Computed values

## Y2CuZn4Ga3 (P-4m2)
PET-OMat-S (machine-learned potential) results
Voigt–Reuss–Hill shear modulus: 31.59 GPa
Hill-averaged Young's modulus: 83.60 GPa
elastic constant C11: 115.7 GPa
elastic constant C12: 46.07 GPa
elastic constant C13: 69.94 GPa
elastic constant C33: 108.1 GPa

## CuF2 (Cmce), on the lattice of AuF2
HSE06+D3(BJ) results
maximum local spin moment: 0.853 μ_B
observed: unstrained CuF2 (monoclinic distorted rutile, P21/c): ordered moment 0.75 μB (for Cu, neutron powder diffraction)

## LaHgGa (P63/mmc)
r2SCAN+D3(BJ) results
formation energy from the elements: -0.64 eV atom⁻¹

## 27H-SiC, +1% uniaxial strain along [11-20]
GFN1-xTB (tight binding) results
computed smallest valence-to-conduction band gap at the same k-point: 2.996 eV
observed: unstrained SiC (cubic, F-43m): smallest direct gap 6.0 eV (300 K)

## Sn2TeO6 (P-31m)
r2SCAN+D3(BJ) results
formation energy from the elements: -1.35 eV atom⁻¹

## Ta2Cr3Fe (R-3m)
DFT-PBEsol results
mean atomic volume: 13.2 Å³ per atom

## Mg2ZnBN3 (P63/mmc), -0.75% biaxial strain in the (0001) plane
DFT-HSE06 results
mean atomic volume: 12.0 Å³ per atom

## Au3In4Sn (P4mm)
DFT-r2SCAN results
theoretical density: 10.75 g cm⁻³
average nearest-neighbor distance: 3.013 angstrom
lattice parameter along the a axis: 3.562 angstrom
unit cell dimension c: 14.24 angstrom
average first-shell bond length around the Au site: 3.132 angstrom

## Ti4Ru3Cu (Pmmm)
DFT-PBEsol results
mean atomic volume: 14.1 Å³ per atom

## 1T-HfSe2, -1.5% uniaxial strain along [0001]
HSE06+D3 results
mean atomic volume: 25.2 Å³ per atom

## Bi2OS2 (P4/nmm)
rev-vdW-DF2 results
directionally averaged hole effective mass (harmonic mean): 0.187 mₑ

## TaNb5Mo6 (Immm), +3% biaxial strain in the (100) plane, other dimensions held
SevenNet-0 (machine-learned potential) results
energy relative to the unstrained structure: 42.01 meV atom⁻¹
mean in-plane stress σ∥ (positive = tensile): 12.19 GPa

## cubic LaTiO3 (Pm-3m), at 4 GPa
PBEsol+DMFT results
largest persistent d-electron local moment in the paramagnet: 0.193 μ_B
max. instantaneous d moment: 1.317 μ_B
mass enhancement factor: 1.322

## SrAgCl6 (R-3m)
DFT (LDA) results
remark: doubtful: it relaxed to a cell whose proportions differ from the given one's by over 8%; without LO-TO splitting
highest-frequency Γ mode without LO–TO splitting: 305 cm-1

## RbRhS2 (R3m)
HSEsol+SOC results
electron band mass: 0.40 mₑ

## K2Au (P6/mmm), on the lattice of K2Cu
rMS-RPBEl results
computed band gap: 0.00 eV

## AlBN2 (P3m1)
HSE06@PBE results
computed band gap: 5.63 eV

## Mg2HfZrN4 (P2/m)
DFT-r2SCAN results
computed band gap: 1.50 eV

## LaCoH5 (Immm), at 2 GPa
TASK results
N(E) within ~0.2 eV of EF: 0.083 states/eV per atom

## Ti2Rh2CoCuAl2 (P-4m2)
DFT-r2SCAN results
mean atomic volume: 13.6 Å³ per atom

## PtCoNi14 (Amm2)
r2SCAN+rVV10 results
magnetic moment: 0.81 μB per atom

## Ba6SnO8 (Fm-3m), -1.5% biaxial strain in the (001) plane
PET-MAD-S 1.6 (machine-learned potential) results
mean atomic volume: 20.4 Å³ per atom

## infinite-layer LaNiO2, at 10 GPa
PBEsol+U results
N(E) within ~0.2 eV of EF: 0.112 states/eV per atom
spin polarization around the Fermi energy: 47.86 %
maximum local spin moment: 0.939 μ_B

## TiNi2Pt (P4/mmm)
PET-OMat-S (machine-learned potential) results
compression modulus: 215 GPa